First-principles data

Formula; Symmetry; System; expt.; Theory; Remark; Result
θ-CuAl2; I4/mcm; -; bulk modulus 117 GPa (powder, equation of state fit); DFT-PBEsol; -; bulk modulus B 110 GPa
KSbTe3O12·H2O; P1; -; -; DFT-r2SCAN; -; "calculated density 4.86 g/cm³; cohesive energy Ec 3.77 eV atom⁻¹"
Ti3O4; P-1; (-111) surface, on: cation; -; r2SCAN+U; -; E_ads(CO) on a metal or metalloid ion -1.13 eV
Cs4Na3CaSbTe3; C2/m; (001) slab; -; band alignment in G0W0 (on r2SCAN's bands); -; "quasiparticle ionisation energy (IE) from G_0W_0 3.06 eV; electron affinity χ at the G_0W_0 level 0.39 eV"
Fe3Cd2B; P4_132; (210) slab; -; DFT-r2SCAN; -; work function 4.05 eV
Mg2BeTe3; Cmc21; -; -; DFT-HSE06; -; calculated E_gap 3.47 eV
Lu6Y6Ni2CuGa3Ge6; P21/m; (001) surface; -; RPBE; on (001), next to Cu and Y; "RPBE activation energy for N2* dissociation 1.09 eV; DFT-RPBE transition state energy for dissociative chemisorption of N2 -0.25 eV"
CsTa2O5F; I-4m2; -; -; DFT-r2SCAN; -; "shear elastic modulus 76 GPa; Young's modulus of elasticity 186 GPa"
NiAs-type MgTe; P63/mmc; -; -; r2SCAN+rVV10; -; "shear elastic modulus 25 GPa; Young's modulus of elasticity 66 GPa"
TlBiO3; R-3; -; -; r2SCAN+rVV10; -; magnetic moment 0.00 μB/atom
aluminum arsenate; P2_1/c; -; -; r2SCAN+rVV10; -; "shear elastic modulus 161 GPa; Young's modulus of elasticity 395 GPa"
Be8BCl3F16; P2; -; -; DFT-r2SCAN; -; magnetic moment 0.00 μB/atom
Zr8TiNbZn2Sb4; I-42m; -; -; DFT-r2SCAN; -; magnetic moment 0.00 μB/atom
CoNi2Si6; P-3m1; (0001) surface; -; DFT-r2SCAN; -; ΔE_ads of undissociated H2O at the r²SCAN level -0.18 eV
CuMg23Cd7GaO32; P1; -; -; r2SCANh; -; magnetic moment 0.00 μB/atom
BaAcMgFeO5; P4mm; -; -; DFT-HSE06; -; formation energy from the elements -2.67 eV atom⁻¹